Simulation summary

triclinic C₁₈H₁₂P₄ (space group P-1, no. 2) by DFT (LDA) (remark: doubtful) => CBM effective mass 1.51 m0
HfSi3C4 (space group Amm2), Amm2 order by evGW0@r2SCAN => absorption edge at α = 10 μm⁻¹ 3.246 eV, reflectance (589 nm) 26.88 %, real part of the complex refractive index at 589 nm 3.153, Im(ñ) at 589 nm 0.001, real part of the complex refractive index at 193 nm 2.757, Im(ñ) at 193 nm 1.929
AuCu3Sn4 (space group P-3m1), +1% uniaxial strain along [11-20] by DFT-r2SCAN => electronic density of states near the Fermi level (within about 0.2 eV) 0.312 states/eV per atom, energy relative to the unstrained structure 0.228 meV atom⁻¹, uniaxial stress σ (positive in tension) 0.553 GPa
Cs2LiRhF6 (space group Fm-3m) by DFT-r2SCAN => CBM effective mass 2.86 m0
orthorhombic ScPO₄ (space group Cmcm, no. 63) by DFT-HSE06 => calculated Eg 5.43 eV [lab value: ScPO4 (I41/amd): optical gap = 7.5 eV (powder, exciton peak in VUV luminescence excitation spectrum)]
monoclinic Zr₂HfBa₃As₆ (space group C2/m, no. 12), at the lattice parameters of Ba₃HfZr₂P₆ by DFT-PBEsol => electronic density of states near the Fermi level (within about 0.4 eV) 0.231 states/eV per atom, arithmetic mean of the Voigt and Reuss shear moduli 43.99 GPa, Young's modulus (Voigt–Reuss–Hill average) 114.3 GPa, Poisson's ratio (Voigt–Reuss–Hill average) 0.299, longitudinal sound velocity vl (polycrystalline) 4.644 km/s, polycrystalline shear wave velocity 2.485 km/s
orthorhombic NiOBr (space group Pmmn, no. 59), at the lattice parameters of TiOBr by DFT (LDA) => electronic density of states near the Fermi level (within about 0.2 eV) 0.904 states/eV per atom, maximum local spin moment 0.000 Bohr magnetons
trigonal Ce₂GeCl₂ (space group P-3m1, no. 164) by r2SCAN+D3(BJ) => average volume per atom 28.0 A^3/atom
orthorhombic Cu₃Pt (space group Pmm2, no. 25), uniaxially strained by -3% along [010], zero transverse strain by DFT-PBEsol => nearest-neighbor distance averaged over all atoms 2.530 Å, shortest Cu–X distance (X in the first shell) 2.526 Å, longest Cu–neighbour distance in the first coordination sphere 2.737 Å
tetragonal ZnPd₂Pt₅ (space group I4/mmm, no. 139) by MACE-MPA-0 (machine-learned potential) => average volume per atom 15.3 A^3/atom
α-nitrogen (N), at 0.5 GPa by rev-vdW-DF2 (remark: doubtful: the pseudopotential, basis or grid may have caused an error) => calculated Eg 6.94 eV [lab value: N2 (Pa-3): optical gap = 8.5 eV (film, 6 K, VUV absorption)]
bcc Fe, +3% (110) biaxial strain by DFT-r2SCAN => magnetic moment 2.68 μB per atom [lab value: unstrained Fe (bcc, Im-3m): saturation moment per atom = 2.2 μB]
trigonal MnNi₂ (space group P-3m1, no. 164) by DFT-r2SCAN (remark: not the ground state; doubtful) => ΔHf -0.04 eV/atom
rhombohedral CIN (space group R3m, no. 160) by SevenNet-0+D3(BJ) (machine-learned potential) => ΔHf 0.34 eV/atom [lab value: formation enthalpy = 166.2 kJ/mol (298 K)]
orthorhombic ZrMnCu₂S₄ (space group Fmm2, no. 42) by DFT-HSE06 => average volume per atom 20.9 A^3/atom
rhombohedral Zn₃N₂ (space group R-3c, no. 167) by DFT-PBEsol (remark: without LO-TO splitting) => highest optical phonon frequency at Γ 531 cm⁻¹